Computed values

We ran DFT (LDA) on hexagonal BiTaSe$_{4}$ (P-6m2, no. 187) (-1.5% biaxial strain in the (0001) plane) and found that its N(E) within ~0.2 eV of E$_{F}$ is 0.729 states/eV per atom.
When wurtzite CdSe is calculated with GW (G0W0@PBE), the computed band gap is 1.15 eV. When it is measured, the band gap is 1.7 eV (300 K).
When BiRuO3 (R3c) (-1.6% biaxial strain in the (0001) plane) is calculated with DFT-PBE, the ε$_{⊥}$ (normal to the (0001) plane) is 3.220 %.
When tetragonal CsLaSn$_{2}$O$_{6}$ (I-42m, no. 121) is calculated with DFT-PBEsol (remark: doubtful), the harmonic mean of the directional hole effective masses is 2.032 m_e.
When orthorhombic NaH$_{2}$N (+3% uniaxial strain along [001]) is calculated with HSE06@PBE, the computed lowest direct bandgap is 3.314 eV.
When monoclinic W$_{3}$Mo$_{5}$N$_{8}$ (Cm, no. 8) (-2% biaxial strain in the (001) plane) is calculated with DFT-PBEsol, the N(E) within ~0.4 eV of E$_{F}$ is 0.412 states/eV per atom, the E$_{strained}$ − E$_{unstrained}$ is 17.36 meV/atom and the mean biaxial stress (tension positive) is -14.46 GPa.
When monoclinic VCl$_{2}$ (C2/m, no. 12) (+1.5% shear strain between [010] and [001]) is calculated with DFT (LDA), the maximum local spin moment is 2.739 μB, the E$_{strained}$ − E$_{unstrained}$ is 0.164 meV/atom and the σ$_{shear}$ is 0.190 GPa.
We ran HSE06@PBE on trigonal Hf$_{3}$SnS$_{8}$ (P-3m1, no. 164) and found that its computed band gap is 1.75 eV.
When tetragonal CoAgCu$_{3}$ (I4mm, no. 107) (+1.6% biaxial strain in the (001) plane) is calculated with EAM (force field), the V/N is 13.2 Å3/atom.
We ran DFT-PBEsol on monoclinic GaIn$_{3}$N$_{4}$ (Pm, no. 6) and found that its computed band gap is 0.00 eV.
We ran DFT (LDA) on rhombohedral Cr$_{2}$S$_{3}$ (R-3, no. 148) and found that its computed band gap is 0.00 eV. In experiments on it, the band gap is 0.98 eV (powder, UV-Vis absorption).
We ran LAK on cubic SrLaFeTiO$_{6}$ (F-43m, no. 216) (+0.75% uniaxial strain along [111]) and found that its N(E) within ~0.2 eV of E$_{F}$ is 0.548 states/eV per atom, its spin polarisation in the vicinity of the Fermi level is -36.55 % and its maximum local spin moment is 2.246 μB.
When rhombohedral Ga$_{6}$PAs$_{4}$Sb (R3, no. 146) is calculated with PBE+D3 (remark: doubtful: it includes the strain energy of another functional's geometry), the heat of formation is -0.31 eV atom⁻¹.
We ran PET-OMAD-S (machine-learned potential) on monoclinic Al$_{2}$Ge$_{2}$O$_{7}$ (C2/c, no. 15) and found that its V/N is 11.6 Å3/atom. In the lab, it shows a volume of 11.39 Å³/atom (diffraction).
We ran PW91 on orthorhombic La$_{3}$ReO$_{8}$ (Cmcm, no. 63) (remark: doubtful: it includes the strain energy of another functional's geometry) and found that its heat of formation is -3.04 eV atom⁻¹.
When Ga3InO6 (R3) is calculated with SevenNet-l3i5 (machine-learned potential), the heat of formation is -1.73 eV atom⁻¹.
When Lu2YAlO6 (I4/m) is calculated with DFT-PBEsol (remark: doubtful), the harmonic mean of the directional hole effective masses is 1.790 m_e.
We ran SevenNet-0 (machine-learned potential) on CsTlI3 (#221) and found that its polycrystalline longitudinal elastic wave velocity v$_{l}$ is 1.736 km s⁻¹, its isotropic aggregate V$_{S}$ is 0.737 km s⁻¹ and its Debye temperature from elastic constants is 67.63 K.
When tetragonal Ge$_{4}$S$_{2}$SeTe (I-4m2, no. 119) is calculated with DFT-PBE, the V/N is 22.7 Å3/atom.
When zinc blende GaN is calculated with DFT-PBEsol, the V/N is 11.4 Å3/atom. When GaN (P63mc) is measured, the volume is 11.52 Å³/atom (diffraction).
When tetragonal HfTiN$_{2}$ (P4/mmm, no. 123) (+1% biaxial strain in the (001) plane) is calculated with PW91, the N(E) within ~0.2 eV of E$_{F}$ is 0.412 states/eV per atom and the average band velocity magnitude at E$_{F}$ is 7.316 10⁵ m/s.
When cuprite (Cu$_{2}$O) is calculated with PET-OMat-S (machine-learned potential) (remark: without LO-TO splitting), the ω$_{max}$(Γ) is 617 cm-1. Measurements on Cu2O (Pn-3m) find a highest zone-centre phonon of 605 cm⁻¹ (cuprite, single crystal, infrared reflectance with Kramers-Kronig transformation).
We ran PW91 on Sc3Zn (Pm-3m) and found that its N(E) within ~0.2 eV of E$_{F}$ is 1.380 states/eV per atom and its average band velocity magnitude at E$_{F}$ is 1.780 10⁵ m/s.
We ran PBE+U on monoclinic Zn$_{2}$Cr$_{3}$SbO$_{8}$ (C2/m, no. 12) and found that its lattice constant a is 10.51 Å, its lattice constant b is 6.100 Å, its unit-cell edge length c is 6.262 Å and its conventional unit-cell parameter β is 124.0 °.
We ran DFT (LDA) on orthorhombic HfTi$_{3}$O$_{8}$ (C222, no. 21) (+2.4% uniaxial strain along [010]) and found that its E$_{strained}$ − E$_{unstrained}$ is 2.240 meV/atom and its σ$_{uniaxial}$ (tensile > 0) is 2.745 GPa.
We ran PW91 on 6H-SiC (started as P63mc) and found that its computed lowest direct bandgap is 3.158 eV. Experiment gives SiC (cubic, F-43m) a smallest direct gap of 6.0 eV (300 K).
We ran LAK on Ti4NbN5 (C2/m) and found that its N(E) within ~0.2 eV of E$_{F}$ is 0.408 states/eV per atom.
We ran DFT (r2SCAN) on trigonal MgZn$_{5}$STe$_{5}$ (P3m1, no. 156) and found that its harmonic mean of the directional hole effective masses is 0.327 m_e, its VRH shear modulus G is 21.56 GPa, its polycrystalline Young's modulus (Hill) is 56.47 GPa, its elastic constant C$_{11}$ is 78.91 GPa and its elastic constant C$_{12}$ is 36.51 GPa.
We ran rigid-ion Morse (force field) on trigonal Cu$_{2}$ZnSnO$_{4}$ (P-3m1, no. 164) and found that its lowest zone-center optical phonon frequency (negative if imaginary) is -182.4 cm-1.
When Ba2LaRuO6 (C2/m) is calculated with mBJ, the magnetization M is 0.30 Bohr magnetons per atom.
When CuPt-ordered In$_{2}$PAs (R3m, no. 160) is calculated with LDA (VWN), the computed band gap is 0.00 eV.
When orthorhombic ZrTiN (Cmmm, no. 65) (-2% uniaxial strain along [010]) is calculated with DFT-PBE, the lattice constant a is 7.062 Å, the lattice constant b is 7.519 Å, the unit-cell edge length c is 3.191 Å, the density is 6.001 g/cm^3, the average distance from each atom to its closest neighbor is 2.150 Å and the shortest N–neighbor distance in the first coordination shell is 2.125 Å.